Simulation summary

With PBE, we obtain for CaCu3Zn2 [Cmmm] a D(E) averaged from about 0.2 eV below to about 0.2 eV above E<sub>F</sub> of 0.447 states/eV per atom.

With PET-OMAD-S (machine-learned potential), we obtain for Mg3P [Pm-3m] an elastic modulus C<sub>11</sub> of 43.78 GPa, an elastic modulus C<sub>12</sub> of 43.61 GPa and an elastic modulus C<sub>44</sub> of 20.10 GPa.

Calculations on GeSi<sub>4</sub> [#166] with PBE yield a V/N of 21.0 A^3/atom.

Calculations on GeO2 [C2221] with HSE06@PBE yield a calculated minimum direct band gap of 5.142 eV. Experiment gives GeO2 (rutile, P42/mnm) a band gap of 4.68 eV (10 K, optical absorption).

Calculations on a 2D sheet of ZrSSe with PBE yield a CBM effective mass of 0.38 m₀.

With PBEsol, we obtain for a sheet of SnSSe (+1.6% biaxial strain in its plane) a strain energy of 4.815 meV/atom and an average in-plane stress σ<sub>2D</sub> (+ tensile, − compressive) of 1.284 N/m.

With PBE+D3(BJ), we obtain for ZrMo2O8 [P-3m1] (+1.5% biaxial strain in the (0001) plane, other dimensions held) a calculated minimum direct band gap of 3.181 eV.

Calculations on HfY<sub>2</sub>GeO<sub>7</sub> [#8] with r2SCAN+rVV10 (remark: doubtful) yield a hole eff. mass (directional harmonic avg.) of 5.457 m₀.

Calculations on LiRbS [#194] (constrained to the KLiS lattice) with GW (G0W0@PBE) yield a calculated band gap E<sub>g</sub> of 4.77 eV.

With PBE, we obtain for GaAl2InO6 [Cm] (+2% biaxial strain in the (001) plane) a calculated band gap E<sub>g</sub> of 1.99 eV.

Calculations on Sn<sub>8</sub>AuPt [#21] ((010) in-plane biaxial strain of +2.4%, no out-of-plane cell relaxation) with PBE (remark: doubtful) yield a D(E) averaged from about 0.2 eV below to about 0.2 eV above E<sub>F</sub> of 0.457 states/eV per atom.

Calculations on AlScCu<sub>2</sub>O<sub>4</sub> [#12] with PBE yield a Sc-site bond length averaged over the 6 nearest neighbours of 2.112 Å.